Computed values

- Al2In5PAs6 in Imm2, -0.5% isotropic strain within the (001) plane: PET-OMat-S+D3(BJ) (machine-learned potential) energy relative to the unstrained cell 0.328 meV/atom, mean in-plane stress, positive in tension -0.402 GPa
- ZnGeTi2O6 in R3, -1% isotropic strain within the (0001) plane: r2SCAN meta-GGA volume 11.1 Å³/atom
- Ga6Co2RuLa in Cmcm: DFT (PBE) largest spin moment on one atom 0.540 μB
- chromium thiobromide in Pmmn, ferromagnetic configuration: r2SCAN meta-GGA largest spin moment on one atom 2.883 μB; vs measured: CrSBr (Pmmn): ordered moment = 3.09 μB (for Cr, at 1.8 K, by neutron diffraction, on a powder)
- Cr8NiMg3O16 in Cm: PBE+U net magnetic moment 0.07 μB/atom
- Tl3In3LuMg in P-4m2: DFT (PBE) calculated band gap 0.00 eV
- orthorhombic perovskite barium metatitanate, biaxially strained by +1.5% in the (010) plane, cell otherwise fixed: DFT-LDA mean electron effective mass 0.75 m_e; vs measured: unstrained BaTiO3 (phase not stated): electron mass = 10 m_e (smallest effective mass, slightly oxygen-deficient)
- SnGe in P63mc, -1.2% isotropic strain within the (11-20) plane: DFT (PBE) volume 29.5 Å³/atom
- In in Fm-3m: DFT-LDA volume 24.8 Å³/atom; vs measured: In (I4/mmm): volume = 26.02 Å³/atom (diffraction)
- SnTiS4 in C2/m: vdW-DF-cx density of states within about 0.4 eV of the Fermi level 0.217 states/eV per atom
- Al3GaO6 in R-3, R-3 order with 29% unlike pairs: MACE-MPA-0 (machine-learned potential) formation energy -2.87 eV/atom
- zinc-blende GaN in F-43m: optB86b-vdW shear modulus (Hill average) 104.5 GPa, Young's modulus (Hill average) 262.8 GPa, elastic constant C11 262.2 GPa, elastic constant C12 140.2 GPa, elastic constant C44 149.7 GPa; vs measured: C11 = 285 GPa (4.7 K, picosecond acoustics); GaN (F-43m): Young's modulus = 293 GPa (film, Berkovich nanoindentation), C12 = 149 GPa (film, 515 nm, 295 K, surface Brillouin scattering), C44 = 157.7 GPa (film, 515 nm, 295 K, surface Brillouin scattering); GaN (hexagonal, P63mc): shear modulus = 121 GPa (Voigt average of measured single-crystal stiffnesses)
- dilithium sulfate in Cmcm: r²SCAN+D3(BJ) calculated band gap 7.05 eV
- ZnCdMg4O6 in P2/m: DFT-LDA mean electron effective mass 0.31 m_e
- Pt2Nb in Immm: DFT (PBEsol) lowest optical phonon at the zone centre (negative if imaginary) 107.5 cm⁻¹
- InAlSb2 in Pmc21: PET-OMAD-S+D3(BJ) (machine-learned potential) formation energy 0.00 eV/atom
- lanthanum scandium oxide in P3m1, external pressure of 12 GPa: MACE-MPA-0 (machine-learned potential) volume 13.0 Å³/atom; vs measured: LaScO3 (Pnma) at ambient pressure: volume = 13.31 Å³/atom (diffraction)
- K2CoPdF6 in P4/mmm: WC (remark: doubtful: a missing or small moment may come from starting with too little spin, or none) density of states within about 0.2 eV of the Fermi level 0.715 states/eV per atom, spin polarisation near the Fermi level -75.74 %
- AlInSe3 in R32: DFT (PBEsol) volume 22.9 Å³/atom
- Co6NbMo in P4/mmm: LAK density of states within about 0.2 eV of the Fermi level 0.779 states/eV per atom
- Al3CuAg in Cm, +0.8% strain applied along the [100] axis: SCAN density of states within about 0.2 eV of the Fermi level 0.311 states/eV per atom
- dirubidium sulfide in Fm-3m, using the K2S cell parameters: DFT (PBE) static dielectric constant 5.4
- AuAgS in Cmcm: rSCAN hole mass (harmonic mean over directions) 0.139 m_e
- Mn2P2S3Se3 in R3, +1% isotropic strain within the (0001) plane: HSE06 hybrid DFT calculated smallest direct gap 2.632 eV, largest spin moment on one atom 4.473 μB; vs measured: unstrained MnPS1.5Se1.5 (alloy, layered rhombohedral, MnPSe3 type, R-3): ordered moment = 4.37 μB (for Mn, 15 K, neutron magnetic PDF)